{"formula": "NaCaLuH6", "sg": "P-6", "case": "+1.6% biaxial strain in the (11-20) plane, other dimensions held", "xc": "r2SCAN+rVV10", "calculated band gap [eV]": 3.52}
{"formula": "SnO", "sg": "I4/m", "xc": "rev-vdW-DF2", "volume [Å³/atom]": 21.8, "experiment": "SnO (P4/nmm): volume = 17.48 Å³/atom (diffraction)"}
{"formula": "Sn2Ge2SSe3", "sg": "Cmmm", "xc": "PET-OMat-S (machine-learned potential)", "formation energy [eV/atom]": -0.29}
{"formula": "PbGe7SeTe7", "sg": "Cm", "case": "-4.5% uniaxial strain along [100]", "xc": "DFT-r2SCAN", "hole mass (harmonic mean over directions) [m_e]": 0.305, "energy relative to the unstrained cell [meV/atom]": 1.341, "uniaxial stress, positive in tension [GPa]": 0.557}
{"formula": "C50H56F4N4S2", "sg": "P-1", "xc": "DFT (LDA)", "remark": "doubtful", "electron effective mass [m_e]": 1.79}
{"formula": "Hf3Rh2PdAl3", "sg": "P-62m", "case": "(0001) plane strained biaxially by -1%", "xc": "PET-OMat-S (machine-learned potential)", "volume [Å³/atom]": 17.1}
{"formula": "C10H10Cl2HgN6O2", "sg": "P-1", "case": "3 GPa", "xc": "r2SCAN+D3(BJ)", "lattice constant a [Å]": 3.575, "lattice constant b [Å]": 6.102, "lattice constant c [Å]": 14.16, "density [g/cm³]": 2.898, "mean distance to the nearest neighbour [Å]": 1.271, "shortest distance from H to its first shell of neighbours [Å]": 1.012, "experiment": "C10H10Cl2HgN6O2 (P-1): a = 3.845, b = 6.417, c = 14.854 Å (single crystal, 298 K, single-crystal X-ray diffraction, on the paper's own axes)"}
{"formula": "Sn3S4Se2", "case": "2D sheet, both in-plane lattice constants changed by +1.5%", "xc": "DFT-r2SCAN", "hole mass (harmonic mean over directions) [m_e]": 0.441, "energy relative to the unstrained cell [meV/atom]": 4.900, "mean in-plane stress, positive in tension [N/m]": 1.308}
{"formula": "Ta2Ir5RuSi4", "sg": "I4/mmm", "xc": "DFT-PBEsol", "formation energy [eV/atom]": -0.64}
{"formula": "Rb2Si3Te5", "sg": "C2/m", "xc": "DFT-r2SCAN", "remark": "doubtful: the gap is so narrow that the bands may be crossed or inverted", "calculated smallest direct gap [eV]": 0.261}
{"formula": "Li4SnS4", "sg": "I-42m", "xc": "DFT-r2SCAN", "formation energy [eV/atom]": -1.13}
{"formula": "Ni5Pd", "sg": "P4/mmm", "xc": "DFT-HSE06", "formation energy [eV/atom]": -0.05}
{"formula": "monoclinic PdSe2", "xc": "r2SCAN+D3(BJ)", "shortest distance from Pd to another atom [Å]": 2.469}
{"formula": "Ni2Pd2Au3In2", "sg": "P-1", "case": "P-1-ordered, unlike-pair fraction 57%", "xc": "SG4", "remark": "doubtful: it includes the strain energy of another functional's geometry", "energy relative to the Cm order [meV/atom]": -3.121}
{"formula": "Ba2ZnMoO6", "sg": "Fm-3m", "xc": "r2SCAN+rVV10", "formation energy [eV/atom]": -2.67}
{"formula": "CaMgFeGa2", "sg": "P4/mmm", "xc": "TASK", "remark": "not the ground state; doubtful", "density of states within about 0.2 eV of the Fermi level [states/eV per atom]": 0.216}
{"formula": "ScAgO2", "sg": "P3m1", "xc": "MS-PBEl", "remark": "doubtful", "hole mass (harmonic mean over directions) [m_e]": 5.156}
{"formula": "Ag2Cu4Au3Sn3", "sg": "P3m1", "xc": "BLYP", "calculated band gap [eV]": 0.00}
{"formula": "HfTiBr6", "sg": "Fm-3m", "xc": "DFT (LDA)", "remark": "not the ground state", "magnetic moment [μB/atom]": 0.24}
{"formula": "NaNbO3", "sg": "Pm-3m", "xc": "PET-OMat-S+D3(BJ) (machine-learned potential)", "volume [Å³/atom]": 12.7, "experiment": "volume = 12.24 Å³/atom (diffraction)"}
{"formula": "GaBAs2", "sg": "R3m", "case": "using the InBAs2 cell parameters", "xc": "DFT-HSE06", "calculated band gap [eV]": 0.68}
{"formula": "Pu3Si2", "sg": "P4/mbm", "xc": "PET-OMat-S (machine-learned potential)", "formation energy [eV/atom]": -0.46}
{"formula": "tetragonal zircon BiVO4", "case": "(100) plane strained biaxially by -1.6%", "xc": "DFT-HSE06", "calculated smallest direct gap [eV]": 3.776, "energy relative to the unstrained cell [meV/atom]": 7.515, "mean in-plane stress, positive in tension [GPa]": -5.146}
{"formula": "Pt3Cu5", "sg": "Cmmm", "xc": "DFT-r2SCAN", "lattice constant a [Å]": 7.227, "lattice constant b [Å]": 7.581, "lattice constant c [Å]": 3.803, "density [g/cm³]": 14.39, "mean distance to the nearest neighbour [Å]": 2.593}